* ordered Mg0.25Cd0.25Zn0.5Te in I-42m, Sb substituting for Te (SbTe), 1 in every 16 substituted: N12 computed widest gap in the density of states around EF 1.024 eV, computed gap between the highest occupied and lowest unoccupied levels 0.000 eV
* wurtzite-derived beta-copper gallium oxide, S substituting for O (SO) (site 2 of 2), 1 in every 16 substituted: HISS computed widest gap in the density of states around EF 2.146 eV, computed gap between the highest occupied and lowest unoccupied levels 2.146 eV; vs measured: undoped CuGaO2 (Pna21): band gap = 1.47 eV (powder, diffuse reflectance absorption edge)
* MgAl2Se4 in P-42m, neutral Mg vacancy (VMg), supercell size: 28 atoms: r2SCAN+SOC computed widest gap in the density of states around EF 1.596 eV, computed gap between the highest occupied and lowest unoccupied levels 0.746 eV
* Hg3AsS4Br in P63mc: HSE06 computed widest gap in the density of states around EF 2.421 eV, computed gap between the highest occupied and lowest unoccupied levels 2.421 eV; vs measured: band gap = 2.43 eV (optical absorption)
* TeAsI in P21/m, neutral As vacancy (VAs), supercell size: 24 atoms: DSH computed widest gap in the density of states around EF 1.189 eV, computed gap between the highest occupied and lowest unoccupied levels 0.000 eV
* ordered In0.25Ga0.375Al0.375N in Cm: MGGAC computed widest gap in the density of states around EF 2.090 eV, computed gap between the highest occupied and lowest unoccupied levels 2.090 eV
* moissanite-6H (silicon carbide), Ge substituting for C (GeC) (site 3 of 3), 1 in every 24 substituted: HSE06 computed widest gap in the density of states around EF 1.061 eV, computed gap between the highest occupied and lowest unoccupied levels 1.061 eV; vs measured: undoped SiC (6H, P63mc): band gap = 3.0 eV (298 K)
* MgZn6O7 in R3m, neutral O vacancy (VO) (site 5 of 7), supercell size: 42 atoms: BLYP computed widest gap in the density of states around EF 1.163 eV, computed gap between the highest occupied and lowest unoccupied levels 1.163 eV
* LiCuAl2Se4 in I-42m: WC computed widest gap in the density of states around EF 1.452 eV, computed gap between the highest occupied and lowest unoccupied levels 1.452 eV
* FePtSb6 in C2/m, Ir substituting for Pt (IrPt), 1 in every 4 substituted: MS1 (remark: doubtful: the moment doesn't fit the electron count, so bands are partly filled on this k-mesh) computed widest gap in the density of states around EF 0.205 eV, computed gap between the highest occupied and lowest unoccupied levels 0.000 eV
* Ga6P4SbAs in C222, neutral As antisite on the Ga site (AsGa) (next to 4 P), supercell size: 48 atoms: M06-SX computed widest gap in the density of states around EF 0.993 eV, computed gap between the highest occupied and lowest unoccupied levels 0.993 eV
* Sr4PbSe5 in I4/m, neutral Sr vacancy, 30-atom cell: HSE06 computed widest gap in the density of states around EF 1.963 eV, computed gap between the highest occupied and lowest unoccupied levels 0.697 eV
* MgY2ZrO6 in P21/c: DD-RSH-CAM computed widest gap in the density of states around EF 7.600 eV, computed gap between the highest occupied and lowest unoccupied levels 7.600 eV
* GeAs2Te4 in R-3m, C substituting for As (CAs), 1 in every 8 substituted: HSE06 computed widest gap in the density of states around EF 0.272 eV, computed gap between the highest occupied and lowest unoccupied levels 0.000 eV
* MgCd5S4Te2 in P3m1, Se substituting for Te (SeTe) (next to 4 Cd), 1 in every 8 substituted: HSE06 computed widest gap in the density of states around EF 0.985 eV, computed gap between the highest occupied and lowest unoccupied levels 0.985 eV
* LaAgOSe in P4/nmm, neutral Ag vacancy (VAg), supercell size: 32 atoms: HSE06 computed widest gap in the density of states around EF 2.309 eV, computed gap between the highest occupied and lowest unoccupied levels 0.000 eV
* Cs2AuBi in Cmcm, neutral Au antisite on the Cs site (AuCs), supercell size: 32 atoms: PBEsol0 computed widest gap in the density of states around EF 1.757 eV, computed gap between the highest occupied and lowest unoccupied levels 1.757 eV
* Ga2Al5Sb7 in I-4m2: HSE06 computed widest gap in the density of states around EF 1.403 eV, computed gap between the highest occupied and lowest unoccupied levels 1.403 eV
* BaSrMg2Bi4 in I4mm: HSE06 (remark: doubtful: the k-points may have missed a band edge, or a crossing of bands) computed widest gap in the density of states around EF 0.222 eV, computed gap between the highest occupied and lowest unoccupied levels 0.222 eV
* magnesium orthosilicate (Mg2SiO4) in Fddd, In substituting for Si (InSi), 1 in every 4 substituted: EV93 computed widest gap in the density of states around EF 3.913 eV, computed gap between the highest occupied and lowest unoccupied levels 0.000 eV; vs measured: undoped Mg2SiO4 (forsterite, Pnma): band gap = 8.7 eV (300 K, normal-incidence specular reflectance)
* Sn3Ge3Se4Te2 in Cm: HSE06 computed widest gap in the density of states around EF 0.496 eV, computed gap between the highest occupied and lowest unoccupied levels 0.496 eV
* Y2Sc3InN6 in Pm, neutral Sc vacancy (site 1 of 3), 24-atom cell: LDA computed widest gap in the density of states around EF 0.711 eV, computed gap between the highest occupied and lowest unoccupied levels 0.000 eV
* MgHgZn4Te6 in P3m1, Be substituting for Mg, 1 in 4: MS-B86bl computed widest gap in the density of states around EF 0.671 eV, computed gap between the highest occupied and lowest unoccupied levels 0.671 eV
* Ba2La2CoTe2O12 in R-3: HSE06 computed widest gap in the density of states around EF 3.851 eV, computed gap between the highest occupied and lowest unoccupied levels 3.851 eV, maximum local spin moment 2.700 Bohr magnetons; vs measured: ordered moment = 0.63 μB (for Co, 1.6 K, powder neutron diffraction)
* kesterite CZGS in I-4: r2SCAN+SOC computed widest gap in the density of states around EF 1.009 eV, computed gap between the highest occupied and lowest unoccupied levels 1.009 eV; vs measured: band gap = 2.11 eV (10 K, optical transmission)
* zirconium germanate (ZrGeO4) in C2/c: LAK computed widest gap in the density of states around EF 4.781 eV, computed gap between the highest occupied and lowest unoccupied levels 4.781 eV
* Ga11GeSe6S6 in P31m, close dopant pair: r2SCAN+D3(BJ) computed widest gap in the density of states around EF 0.877 eV, computed gap between the highest occupied and lowest unoccupied levels 0.877 eV
* LiZn2AlO4 in I-42m, Pb substituting for Al, 1 in 5: HSE06 (remark: doubtful) computed widest gap in the density of states around EF 1.599 eV
* ordered Ga0.25Al0.75Sb in Pmm2: DD-RSH-CAM computed widest gap in the density of states around EF 1.367 eV, computed gap between the highest occupied and lowest unoccupied levels 1.367 eV
* ordered Hg0.25Zn0.75Te in Pmm2: HSE06 computed widest gap in the density of states around EF 1.431 eV, computed gap between the highest occupied and lowest unoccupied levels 1.431 eV
* SrLaAgSeTe2 in Cmcm: r2SCAN computed widest gap in the density of states around EF 1.406 eV, computed gap between the highest occupied and lowest unoccupied levels 1.406 eV
* CdZn5O6 in C222, neutral O vacancy (VO) (next to 1 Cd and 3 Zn), supercell size: 24 atoms: HSE06 computed widest gap in the density of states around EF 2.160 eV, computed gap between the highest occupied and lowest unoccupied levels 2.160 eV